DFT results

Measurements on SrSe (Fm-3m) find a volume of 30.23 Å³/atom (diffraction). Within PET-OMAD-S+D3(BJ) (machine-learned potential), strontium monoselenide (P63/mmc, no. 194) is found to have a mean atomic volume of 29 Å3/atom.
Within hybrid DFT (HSE06), β-moly disilicide (-1.2% isotropic strain within the (10-10) plane) is found to have a computed minimum direct band gap of 1.043 eV, an E_strain of 6.672 meV per atom and a mean in-plane stress σ∥ (positive = tensile) of -6.904 GPa.
Within PBEsol on HSE06 bands with spin–orbit coupling, ordered Si0.5Ge0.5 (Imm2, no. 44) (-2.4% isotropic strain within the (001) plane) (remark: doubtful) is found to have an orientation-averaged electron mobility at room temperature of 5604 cm²/(V s), an average electron mobility in the strained plane at room temperature of 4813 cm²/(V s), an out-of-plane electron mobility at room temperature under in-plane strain of 7186 cm²/(V s), a directionally averaged hole mobility at room temperature of 1860 cm²/(V s), a mean in-plane hole mobility at room temperature (plane of strain) of 1999 cm²/(V s) and a μh,⊥ (⊥ to strained plane, T = 300 K) of 1584 cm²/(V s).
La2CuC (Immm, no. 71) was studied in hybrid DFT (HSE06) (remark: doubtful: it includes the strain energy of another functional's geometry), where its ΔEf equals -0.1 eV/atom.
NaICl2 (C2/c, no. 15) was studied in DFT-LDA, where its θD from elastic constants equals 157.4 K.
Within PET-OMAD-S (machine-learned potential), ScCd2 (P6/mmm, no. 191) is found to have a mean atomic volume of 21 Å3/atom.
Within BLYP, LuCuO2 (R-3m, no. 166) (+2% biaxial strain in (10-10), no Poisson relaxation) is found to have an E_strain of 10.64 meV per atom and a mean in-plane stress σ∥ (positive = tensile) of 5.356 GPa.
Within r2SCAN+D3(BJ), ordered NbSe1.75S0.25 (P3m1, no. 156) is found to have a mass per unit volume of 6.119 g/cm³, a mean NN distance of 2.555 Å, an a of 6.940 Å, a unit cell dimension c of 6.224 Å, an average distance from Se to its 3 nearest neighbors of 2.600 Å and an average distance from S to its 3 nearest neighbors of 2.468 Å.
Within DFT (r2SCAN), HfNb2Mo3 (Amm2) is found to have a mass per unit volume of 10.49 g/cm³, a mean NN distance of 2.707 Å, an a of 3.219 Å, a b lattice parameter of 4.722 Å, a unit cell dimension c of 13.59 Å and a mean distance d_avg of the 14 nearest atoms from the Hf site of 3.037 Å.
In experiments on unstrained LiF (Fm-3m), the band gap is 13.7 eV (single crystal, optical absorption). Within hybrid DFT (HSE06), lithium fluoride (-1.6% isotropic strain within the (110) plane) is found to have a computed energy gap of 11.6 eV.
Within DFT (PBEsol), K2PtSe2 (Immm, no. 71) (shear strain of +1.5% between the [100] and [010] directions) is found to have an E_strain of 0.342 meV per atom and a stress in shear of 0.276 GPa.
Within DFT-LDA, Ti2Pt (I4/mmm) is found to have a θD from elastic constants of 366.8 K.
Within DFT (r2SCAN), Y3CuZn2 (P-3m1) (on the lattice of Y3AuZn2) is found to have a mean NN distance of 3.076 Å and a mean distance d_avg of the 8 nearest atoms from the Cu site of 3.082 Å.
caesium tetrachlorozincate (I4/mmm, no. 139) was studied in PBEsol+D3(BJ), where its conduction-band effective mass equals 0.53 m_0.
Within DFT-LDA, MnAgAu2S4 (I-42m, no. 121) (remark: doubtful: it includes the strain energy of another functional's geometry) is found to have an alloy formation enthalpy from the I-42m parent compounds MnAg3S4 and MnAu3S4 of -4.527 meV per atom.
TaMnIrNi (Pmmm) was studied in DFT-LDA, where its computed energy gap equals 0.0 eV.
Ca4SnPbTe6 (C2/m, no. 12) was studied in DFT (PBEsol), where its mean atomic volume equals 32 Å3/atom.
chalcostibite copper antimony disulphide (Pnma, no. 62) (+1% [001] uniaxial strain, lateral dimensions fixed) was studied in DFT (r2SCAN), where its E_strain equals 0.404 meV per atom and its uniaxial tensile stress (negative in compression) equals 0.596 GPa.
Ti3Mo2Zn (Cmmm, no. 65) was studied in hybrid DFT (HSE06), where its computed energy gap equals 0.0 eV.
As measured, YAuGe (P63mc) has a volume of 20.52 Å³/atom (diffraction). Within DFT (r2SCAN), YAuGe (P63mc) is found to have a mean atomic volume of 21 Å3/atom.
Within HSE06+D3(BJ), TaV2S5Se (P3m1) is found to have a magnetization M of 0.3 μB per atom.
Cu2SnBr6 (R-3, no. 148) (pressure: 4 GPa) was studied in r2SCAN+D3(BJ), where its lowest optical phonon frequency at Γ (imaginary shown as negative) equals 34.42 cm^-1.
Within PET-MAD-S 1.6 (machine-learned potential), Al5B2P2As5 (R3m, no. 160) is found to have a compression modulus of 82 GPa.
Heusler NbRu2Ga was studied in optB88-vdW, where its computed energy gap equals 0.0 eV.